1. Ni3Fe [C2/m]: WC DOS within ~0.2 eV of E_F 1.174 states/eV per atom, Fermi-surface average of v_F 2.549 10⁵ m/s, spin polarization near the Fermi level -70.72 %, largest single-site spin moment (m_max) 2.611 Bohr magnetons; vs measured: Ni3Fe (Pm-3m): ordered moment = 2.97 μB (for Fe, neutron diffraction)
2. HfSiO4 [Cmmm]: GGA-PBEsol softest optical mode frequency at q = 0 (negative if unstable) 140.0 1/cm
3. TiGeSi2O8 [P3m1], at 10 GPa: r²SCAN ΔV/V -6.725 %
4. TaNbO5 [P2/m], (001) in-plane biaxial strain of +2.25%: GGA-PBEsol calculated band gap E_g 2.24 eV
5. Rb2PdC2 [P-3m1], +1.5% biaxial strain in the (0001) plane: GGA-PBE lattice strain perpendicular to the (0001) planes -0.118 %
6. InGe [I-4m2]: DFT-LDA cell volume per atom 21.6 Å3/atom
7. PbZnSe2 [P-6m2]: DFT-LDA (remark: doubtful: the gap is so narrow that the bands may be inverted) harmonic mean of the directional hole effective masses 0.973 mₑ
8. BaCaHf2O6 [P4/mmm]: r²SCAN (remark: doubtful) harmonic mean of the directional hole effective masses 1.320 mₑ
9. SnGe3O8 [Cmmm], -4.5% [001] uniaxial strain: PET-MAD-S 1.6 (machine-learned potential) cell volume per atom 9.9 Å3/atom
10. NaLiNb2O6 [R3], (0001) in-plane biaxial strain of +1%: r²SCAN harmonic mean of the directional hole effective masses 2.631 mₑ
11. Cs2VPbCl6 [Fm-3m]: revPBE cell volume per atom 32.1 Å3/atom
12. Zn2HfSnO6 [P21/c], (010) in-plane biaxial strain of -3%: MACE-MPA-0 (machine-learned potential) cell volume per atom 11.1 Å3/atom
13. VZn2Al [P4/mmm], (100) in-plane biaxial strain of -2%: GGA-PBE DOS within ~0.2 eV of E_F 0.341 states/eV per atom, Fermi-surface average of v_F 4.359 10⁵ m/s, total energy per atom referenced to zero strain 9.448 meV atom⁻¹, average in-plane stress (tensile positive) -5.292 GPa
14. KLaZr2O6 [I-42m]: GGA-PBE calculated smallest valence-to-conduction band gap at the same k-point 3.677 eV
15. Ba2SbNbO6 [P4/mmm]: GGA-PBEsol cell volume per atom 14.8 Å3/atom
16. WMoO6 [P4/n], (001) in-plane biaxial strain of +1.2%: PET-MAD-S 1.6 (machine-learned potential) cell volume per atom 13.9 Å3/atom